Calculated properties

Formula & Space group & System & experiment & Theory & Result \\
\hline
Rb$_2$K$_2$ZnP$_2$ & R-3m, rhombohedral & +2.4% [1-100] uniaxial strain & - & DFT (LDA) & volume per atom 33.6 Å³ per atom \\
Fe$_3$Sn$_2$ & R-3m, rhombohedral & under biaxial strain of -3% in the (0001) plane & unstrained Fe3Sn2 (R-3m): net moment = 1.18 μB/atom (roughly, at 5 K) & DFT (r2SCAN) & magnetic moment per atom 1.32 Bohr magnetons per atom \\
Sr3Pd3Ga2Sn & Ima2 & - & - & DFT (r2SCAN) & mean density of states in a window of roughly ±0.4 eV centred on E$_F$ 0.462 states/eV per atom; energy difference ΔE with respect to the Amm2 ordered configuration 1.873 meV atom⁻¹ \\
hcp Cu & P63/mmc & - & Cu (Fm-3m): volume = 11.49 Å³/atom (180 K, diffraction) & LAK & volume per atom 12.2 Å³ per atom \\
Ag2CuSbTe4 & I-4 & - & - & PET-MAD-S 1.6 (machine-learned potential) & E$_f$ -0.06 eV atom⁻¹ \\
Cr$_6$InSi & Pm-3, cubic & under biaxial strain of +1% in the (001) plane & - & DFT (r2SCAN) & volume per atom 12.7 Å³ per atom \\
Co$_4$Pd & R-3m, rhombohedral & - & - & DFT (PBEsol) & calculated electronic band gap 0.00 eV \\
RuNi$_3$Ti$_3$Al & R3m, rhombohedral & - & - & DFT (PBEsol) & E$_f$ -0.32 eV atom⁻¹ \\
ordered In$_{0.5}$Ga$_{0.5}$Al$_2$BiSb$_2$ & #8 & - & - & EV93 & direction-averaged hole mass m$_h$ (harmonic mean) 0.079 m0 \\
cinnabar CdTe & P3121 & - & CdTe (zincblende, F-43m): band gap = 1.56 eV (300 K) & hybrid DFT (HSE06) & calculated electronic band gap 1.00 eV \\
Ta5C4N & R-3m & - & - & DFT (r2SCAN) & c$_{33}$ 554.8 GPa; c$_{44}$ 227.8 GPa; Poisson's ratio from the Hill-averaged bulk and shear moduli 0.243; longitudinal sound speed in the polycrystalline material 6.477 km/s; S-wave velocity of the polycrystalline material 3.773 km/s; elastic-constant Debye temperature T$_D$ 559.8 K \\
Ga3BP4 & I-42m & at 12 GPa & - & GLLB-SC & direction-averaged hole mass m$_h$ (harmonic mean) 0.281 m0 \\
HfZr$_2$Ni$_4$Ge$_4$ & Immm, orthorhombic & - & - & DFT (PBEsol) & volume per atom 14.6 Å³ per atom \\
gupeiite (triiron silicide) & - & +1.2% [001] uniaxial strain & unstrained Fe3Si (Fm-3m): volume = 11.24 Å³/atom (diffraction) & DFT (PBEsol) & volume per atom 10.6 Å³ per atom \\
γ-Cu$_9$In$_4$ & - & at 2.5 GPa & - & PET-OMAD-S (machine-learned potential) & lowest zone-center optical phonon frequency (negative if imaginary) 24.08 cm^-1 \\
Ca4MgCdP2As2 & Cm & +1% biaxial strain in the (001) plane & - & DFT (PBEsol) & direction-averaged hole mass m$_h$ (harmonic mean) 0.346 m0; energy relative to the unstrained structure 1.445 meV atom⁻¹; ⟨σ$_∥$⟩ (tension positive) 1.018 GPa \\